DFT results

α-SrSiO₃; HSE; volume per atom: 15.0 A^3/atom; vs measured: volume 14.87 Å³/atom (293 K, diffraction)
filled skutterudite CeFe4P12 (space group Im-3); r²SCAN+D4; bulk modulus B0: 174 GPa; vs measured: bulk modulus 162 GPa (filled skutterudite, high-pressure X-ray diffraction)
Sm₄GaSbS₉ (space group Aea2, no. 41); r²SCAN; a-axis length: 13.704 Å; unit cell dimension b: 14.097 Å; length of lattice vector c: 14.343 Å; vs measured: a = 13.64, b = 13.983, c = 14.166 Å (293 K, diffraction, on the paper's own axes)
K2Si4O9 (space group P63/m), on the r2SCAN structure; diffusion Monte Carlo; atomization energy per atom: 5.93 eV/atom